Calculated properties

We ran DFT-PBEsol on monoclinic PdNiSi2 (P21/m) (+1.5% isotropic strain within the (001) plane) and found that its density of states within about 0.4 eV of the Fermi level is 0.290 states/eV per atom, its energy relative to the unstrained cell is 5.867 meV/atom and its mean in-plane stress, positive in tension is 4.671 GPa.
We ran hybrid DFT (HSE06) on tetragonal Ca2H2ClBr (P4mm) (-2% isotropic strain within the (001) plane) and found that its calculated band gap is 5.13 eV.
When tetragonal Co2NF (P-4m2) is calculated with DFT-PBEsol, the bulk modulus is 163 GPa.
We ran DFT (r2SCAN) on NbO2 (I41/amd) (-1.5% biaxial strain in the (110) plane, other dimensions held) and found that its mean distance to the nearest neighbour is 1.992 Å, its shortest distance from Nb to its first shell of neighbours is 1.992 Å and its longest distance from Nb to its first shell of neighbours is 2.139 Å.
We ran PBE+D3(BJ) on monoclinic SnSiO4 (P2) and found that its calculated band gap is 2.26 eV.
When hexagonal Nb3Se4 (P63/m) is calculated with WC, the density of states within about 0.4 eV of the Fermi level is 0.470 states/eV per atom.
We ran PET-MAD-S 1.6 (machine-learned potential) on Lu4IrCuZn2 (R-3m) and found that its formation energy is -0.56 eV/atom.
When trigonal Cu2AlGaO4 (P-3m1) is calculated with DFT-PBE, the elastic constant C33 is 485.7 GPa and the elastic constant C44 is 33.78 GPa.
When AuO2F6 (P-1) (-3% uniaxial strain along [100], other dimensions held) is calculated with r2SCAN+D3(BJ), the mean distance to the nearest neighbour is 1.750 Å, the shortest distance from Au to its first shell of neighbours is 1.914 Å and the longest distance from Au to its first shell of neighbours is 1.921 Å.
We ran DFT (LDA) on orthorhombic Pb2SSe (Amm2) (remark: doubtful: it includes the strain energy of another functional's geometry) and found that its formation energy is -0.46 eV/atom.
We ran MACE-MPA-0 (machine-learned potential) on HfZrN2 (Pmma) and found that its volume is 12.0 Å³/atom.
We ran DFT (r2SCAN) on hexagonal Ir3Co3Al2 (P-6m2) and found that its density of states within about 0.2 eV of the Fermi level is 0.734 states/eV per atom, its spin polarisation near the Fermi level is -52.23 % and its largest spin moment on one atom is 1.958 μB.
When cubic VCoSi (F-43m) (ε_[001] = +3%, uniaxial) is calculated with GW (G0W0@PBE), the calculated band gap is 0.77 eV.
Experiment gives unstrained Ni2Si (Pnma) a volume of 10.92 Å³/atom (diffraction). When orthorhombic dinickel silicide (-1.5% isotropic strain within the (001) plane) is calculated with DFT-PBEsol, the volume is 10.5 Å³/atom.
When monoclinic LiFeBiNbO6 (Pm) (with the lattice vectors of LiScBiNbO6) is calculated with DFT-PBEsol, the mean distance to the nearest neighbour is 1.948 Å and the mean distance from the Fe site to its 6 nearest neighbours is 2.081 Å.
When monoclinic hafnium titanate (HfTiO4) (P21) (ε_[100] = +1%, uniaxial) is calculated with DFT-PBEsol (remark: doubtful), the mean electron effective mass is 2.38 m_e.
When CsCl-type ruthenium monoaluminide (ε_[001] = -1.5%, uniaxial) is calculated with PET-OMAD-S (machine-learned potential), the energy relative to the unstrained cell is 1.797 meV/atom and the uniaxial stress, positive in tension is -2.974 GPa.
When rhombohedral CdHgSe2 (R3m) is calculated with DFT-PBE, the shear modulus (Hill average) is 14.08 GPa, the Young's modulus (Hill average) is 38.17 GPa, the Poisson's ratio (Hill average) is 0.356, the longitudinal speed of sound in a polycrystal is 3.127 km/s, the transverse speed of sound in a polycrystal is 1.479 km/s and the elastic Debye temperature is 158.8 K.
When a sheet of GeSb2S4 (+0.5% biaxial strain in its plane) is calculated with DFT-PBEsol (remark: doubtful), the ionization energy is 5.08 eV.
When Ni3Co3Al2 (P-6m2) (on the lattice of Ir3Co3Al2) is calculated with revPBE, the density of states within about 0.2 eV of the Fermi level is 1.479 states/eV per atom, the spin polarisation near the Fermi level is -75.27 % and the largest spin moment on one atom is 1.402 μB.
When monoclinic ZnMnO2 (C2/m) is calculated with DFT-PBE, the volume is 10.6 Å³/atom.
When Mn2SeTe (P3m1) is calculated with HSEsol (remark: not the ground state), the largest spin moment on one atom is 4.552 μB.
When hexagonal WTi2ReS8 (P-6m2) is calculated with DFT-PBE, the net magnetic moment is 0.03 μB/atom.
When cubic Zr6Co7Al16 (Fm-3m) (+1% strain along the [001] axis, no transverse cell relaxation) is calculated with DFT-PBEsol, the density of states within about 0.4 eV of the Fermi level is 0.702 states/eV per atom, the energy relative to the unstrained cell is -0.305 meV/atom and the uniaxial stress, positive in tension is 1.182 GPa.
When Bi3Te2Se (P3m1) (-1.6% biaxial strain in the (0001) plane) is calculated with PET-MAD-S 1.6+D3(BJ) (machine-learned potential), the energy relative to the unstrained cell is 2.746 meV/atom and the mean in-plane stress, positive in tension is -0.830 GPa.
Experimentally, unstrained LiZnPS4 (I-4) has a volume of 20.96 Å³/atom (diffraction). We ran SevenNet-l3i5 (machine-learned potential) on LiZnPS4 (I-4) (-1.5% biaxial strain in the (001) plane) and found that its volume is 21.7 Å³/atom.
When Al2PAs (R3m) (-0.5% biaxial strain in the (0001) plane) is calculated with DFT-PBEsol, the lowest optical phonon at the zone centre (negative if imaginary) is 84.98 cm⁻¹ and the mean electronic relative permittivity is 8.884.
When tetragonal Ni3Ag4 (I4/mmm) is calculated with MACE-MPA-0 (machine-learned potential) (remark: without LO-TO splitting), the highest zone-center phonon frequency is 213 cm-1.
We ran DFT (LDA) on Sr2HfZrO6 (I4/m) (+0.8% biaxial strain in the (001) plane) and found that its mean electron effective mass is 0.63 m_e.
When TaGe (F-43m) is calculated with PW91, the density of states within about 0.2 eV of the Fermi level is 0.863 states/eV per atom, the mean Fermi velocity is 3.631 10⁵ m/s, the elastic constant C11 is 102.3 GPa, the elastic constant C12 is 91.17 GPa and the elastic constant C44 is -14.91 GPa.
When greenockite (cadmium(II) sulfide) (shear strain of +6.75% between the [0001] and [1-100] directions) is calculated with PBE+D3, the lowest optical phonon at the zone centre (negative if imaginary) is 38.92 cm⁻¹.
When cubic InAlO3 (Pm-3m) is calculated with DFT-PBE, the formation energy is -1.80 eV/atom.